Q: What does LAK give for Li4BeP2 [P-4m2]?
A: The calculated smallest direct band-gap energy Eg,dir is 2.10 eV.

Task: estimate the r2SCAN meta-GGA result for the Gd-Ni-Al compound Gd6NiAl2 [Immm].
Answer: crystal density 7.21 g/cm³, energy relative to the most stable decomposition products 50 meV atom⁻¹, cohesive energy 4.25 eV/atom and electronic density of states at the Fermi level N(EF) 0.65 per eV per atom

Task: estimate the r2SCAN meta-GGA result for copper palladium oxide (CuPdO2) [Pmmm].
Answer: G-modulus 29 GPa and tensile modulus 83 GPa

Q: What does r2SCAN meta-GGA give for KHgPb [P63/mmc]?
A: The volume is 31.3 Å3/atom.

Q: What does r2SCAN meta-GGA give for U3P3S [P2_1/m]?
A: The formation enthalpy is -1.34 eV/atom.

Task: estimate the HSE06 hybrid DFT result for lithium tantalum sulfide (Li3TaS4) [P-43m].
Answer: calculated smallest direct band-gap energy Eg,dir 4.49 eV

Task: estimate the r2SCAN+rVV10 result for mercury cadmium selenide (HgCdSe2) [I-42d] (remark: the crystal is unstable).
Answer: negative of the reaction energy for O2 uptake 2.98 eV per molecule

Q: What does r2SCAN+U give for La2CoTcO6 [P21/c]?
A: The magnetization M is 0.00 μ_B/atom.

Q: What does PBEsol+U+V (U and V by linear response) give for cesium zinc iron fluoride (CsZnFeF6) [Imma] (element: Fe)?
A: The largest magnetic moment on any atom calculated with PBEsol+U+V is 3.95 μ_B.

Q: What does r2SCAN+D3 give for magnesium cadmium telluride (MgCd3Te4) [R3m]?
A: The calculated band gap is 1.52 eV.

Q: What does r2SCAN meta-GGA give for RbCu2F5 [C2/c]?
A: The volume is 14.5 Å3/atom.

Q: What does HSE06 hybrid DFT give for sodium tin selenide (Na2SnSe3) [Cc]?
A: The calculated smallest direct band-gap energy Eg,dir is 2.13 eV.

Q: What does r2SCAN+rVV10 give for tantalum nickel phosphide (Ta4NiP) [P4/mcc]?
A: The formation enthalpy is -0.52 eV/atom.

Q: What does r2SCAN meta-GGA give for PbO2 (lead dioxide) [Pnma]?
A: The volume is 12.5 Å3/atom.
When PbO2 (P42/mnm) is measured, the volume is 13.88 Å³/atom (diffraction).

Task: estimate the r2SCAN meta-GGA result for the Na-Au-Sn compound NaAu2Sn [P6_3/mmc].
Answer: volume 21.2 Å3/atom

Q: What does r2SCAN+rVV10 give for rubidium nickel sulfide (RbNi2S3) [R-3m]?
A: The magnetization M is 0.00 μ_B/atom.

Q: What does r2SCAN+rVV10 give for tantalum niobium chloride (Ta2NbCl7) [C2/m]?
A: The magnetization M is 0.00 μ_B/atom.

Task: estimate the r2SCAN meta-GGA result for the (150) surface plane of niobium nickel boride (NbNiB) [Cmcm] (without spin polarization).
Answer: workfunction 4.49 eV

Q: What does HSE06 hybrid DFT give for RbPO3 (rubidium metaphosphate) [Cc]?
A: The volume is 18.4 Å3/atom.
As measured, RbPO3 (P21/c) has a volume of 16.50 Å³/atom (diffraction).

Task: estimate the r2SCAN meta-GGA result for BaV2O6 (barium metavanadate) [C222].
Answer: r2SCAN high-frequency relative permittivity 3.60

Q: What does DFT (PBE) give for cesium molybdenum selenide (CsMo3Se3) [P6_3/m]?
A: The volume is 27.1 Å3/atom.

Q: What does DFT (PBEsol) give for RaBa3Ta2O9 [P3]?
A: The crystal density is 7.67 g/cm³.

Q: What does DFT (PBE) give for alpha-magnesium bismuthide [P-3m1]?
A: The crystal density is 5.69 g/cm³, the energy relative to the most stable decomposition products is -43 meV atom⁻¹, the cohesive energy is 2.14 eV/atom and the electronic density of states at the Fermi level N(EF) is 0.06 per eV per atom.
Measurements on it find a density of 5.945 g/cm³ (298 K).

Q: What does r2SCAN+U give for barium lutetium nickel oxide (BaLu2NiO5) [Pnma]?
A: The formation enthalpy is -3.12 eV/atom.